Computed values

Compound; Space group; System; Method; Remark; Result; experiment
orthorhombic LiC; Immm; -0.75% equibiaxial strain in (100); PET-OMAD-S (machine-learned potential); -; "strain energy per atom 0.612 meV atom⁻¹; mean in-plane normal stress in the tension-positive convention -1.133 GPa"; -
orthorhombic NbW; Cmmm; -; DFT-r2SCAN; -; "D(E) averaged from about 0.2 eV below to about 0.2 eV above EF 0.632 states/eV per atom; mean carrier speed at the Fermi energy 7.319 10⁵ m/s"; -
trigonal Al₂In₂ScYN₆; P3m1; -0.5% axial strain in the [0001] direction; PET-OMAD-S+D3(BJ) (machine-learned potential); -; V/N 10.9 Å³ per atom; -
tetragonal Pb₄HgPd; I422; -2% axial strain in the [001] direction; DFT-r2SCAN; -; "lattice parameter along the a axis 7.503 angstrom; c lattice constant 5.611 angstrom; density ρ 11.94 g/cm^3; average nearest-neighbour interatomic distance 3.037 angstrom; minimum first-shell coordination distance d_min of Pd 2.805 angstrom; maximum distance from Pd to its first-shell neighbors 3.153 angstrom"; -
orthorhombic SbBiO₄; Cmcm; -; DFT-PBEsol; without LO-TO splitting; highest-frequency Γ mode without LO–TO splitting 849 cm^-1; SbBiO4 (C2/c): highest zone-centre phonon 783 cm⁻¹ (powder, Raman)
monoclinic TiSiO₄; C2; -; RPBE; doubtful: it includes the strain energy of another functional's geometry; heat of formation -2.71 eV atom⁻¹; -
orthorhombic AlBN₂; Pmc2₁; -; DFT-r2SCAN; doubtful; orientationally averaged effective hole mass (harmonic average) 0.900 mₑ; -
CsCl-type LaIn; -; -; PET-OMat-S (machine-learned potential); -; V/N 31.1 Å³ per atom; -
orthorhombic SnCsClI₂; Pmmm; biaxially strained by +1% in the (001) plane, cell otherwise fixed; DFT-PBEsol; -; "average nearest-neighbour interatomic distance 3.182 angstrom; minimum first-shell coordination distance d_min of Sn 2.744 angstrom; maximum distance from Sn to its first-shell neighbors 2.744 angstrom"; -
trigonal GeSi₅C₆; P3m1; -4.5% equibiaxial strain in (0001); DFT-PBE; -; V/N 9.9 Å³ per atom; -
trigonal Mo₃NbC₂N₂; P3m1; +1.2% equibiaxial strain in (0001); r²SCAN+D3(BJ); -; V/N 10.5 Å³ per atom; -
rhombohedral AlInMgO₄; R3m; +2% axial strain in the [11̄00] direction; DFT-PBE; -; "lattice parameter along the a axis 3.360 angstrom; c lattice constant 25.27 angstrom; density ρ 4.704 g/cm^3; average nearest-neighbour interatomic distance 1.960 angstrom; minimum first-shell coordination distance d_min of O 1.866 angstrom; maximum distance from O to its first-shell neighbors 2.224 angstrom"; -
rhombohedral GaAlIn₂O₆; R3; -; PBE0@PBE; -; computed lowest direct bandgap 4.245 eV; -
orthorhombic Ti₃NbSi₄; Pmmm; -; PW91; -; D(E) averaged from about 0.2 eV below to about 0.2 eV above EF 0.618 states/eV per atom; -
ZnCl2; -; sheet; SCAN; -; E_vac − E_CBM 2.85 eV; -
NbS2Cl2; C2/m; -1.6% uniaxial strain along [100]; r²SCAN+D3(BJ); -; "maximum distance from S to its first-shell neighbors 2.000 angstrom; average transverse strain 0.332 %"; -
trigonal Al₆PAs₅; P3m1; -; HSE06@PBE; -; computed band gap 2.03 eV; -
orthorhombic TiHfO₄; Cmmm; constrained to the GeTiO₄ lattice; MACE-MPA-0 (machine-learned potential); without LO-TO splitting; highest-frequency Γ mode without LO–TO splitting 924 cm^-1; -
TiO2; P6222; -; DFT-PBE; -; "lattice parameter along the a axis 5.756 angstrom; c lattice constant 6.324 angstrom; density ρ 2.192 g/cm^3; average nearest-neighbour interatomic distance 1.822 angstrom"; TiO2 (α): density 4.14 g/cm³
Mg2LiGe; F-43m; -; PET-OMat-S (machine-learned potential); -; heat of formation -0.13 eV atom⁻¹; -
tetragonal ErCsSe₄; P4/nbm; -; DFT-PBEsol; not the ground state; magnetic moment per atom 0.45 μ_B/atom; -
monoclinic PtZrS₄; C2/m; -; DFT-HSE06; -; computed band gap 1.31 eV; -
monoclinic Ni₄GeSi₃; Pm; biaxially strained by +1.6% in the (001) plane, cell otherwise fixed; MACE-MPA-0 (machine-learned potential); -; "strain energy per atom 6.885 meV atom⁻¹; mean in-plane normal stress in the tension-positive convention 5.300 GPa"; -
orthorhombic MoSO₆; Pmn2₁; -; DFT-PBE; doubtful: it includes the strain energy of another functional's geometry; heat of formation -1.21 eV atom⁻¹; -
orthorhombic Sb₂V₂P₃Cl₃; Pmm2; -; AM05; -; magnetic moment per atom 0.39 μ_B/atom; -
rhombohedral Ge₂C₃; R3m; constrained to the Si₂C₃ lattice; r²SCAN+rVV10; -; D(E) averaged from about 0.2 eV below to about 0.2 eV above EF 0.125 states/eV per atom; -
rhombohedral AlYO₃; R32; -; MACE-MPA-0 (machine-learned potential); -; "VRH shear modulus G 75.18 GPa; Young's modulus E in the Hill approximation 197.1 GPa; stiffness matrix element C11 305.6 GPa; stiffness matrix element C12 140.6 GPa; stiffness matrix element C13 114.1 GPa; stiffness matrix element C33 234.0 GPa"; -
monoclinic AgLiCO₃; P2₁; P21 chemical order, 67% hetero-pairs; PBE+D3; -; computed band gap 1.93 eV; -
GeSiO4; P1; C2 order with 75% unlike pairs; DFT-PBE; -; ΔE relative to the P21 configuration -2.031 meV atom⁻¹; -
rhombohedral NiZr; R3̄m; at a pressure of 7.5 GPa; PET-MAD-S 1.6 (machine-learned potential); -; enthalpy relative to the P4/nmm phase 171.1 meV atom⁻¹; -
monoclinic Ta₃HfC₄; C2/m; -; PET-OMat-S (machine-learned potential); -; "VRH shear modulus G 187.0 GPa; Young's modulus E in the Hill approximation 462.0 GPa; VRH Poisson's ratio 0.235; longitudinal acoustic velocity (polycrystalline average) 6.238 km/s; vt (polycrystal) 3.670 km/s; elastic-constant Debye temperature TD 536.5 K"; -
rhombohedral GaInPSb; R3m; -2.4% [0001] uniaxial strain, lateral dimensions fixed; PBE+D3(BJ); -; "D(E) averaged from about 0.2 eV below to about 0.2 eV above EF 0.141 states/eV per atom; strain energy per atom 5.308 meV atom⁻¹; uniaxial stress σ (positive in tension) -2.717 GPa"; -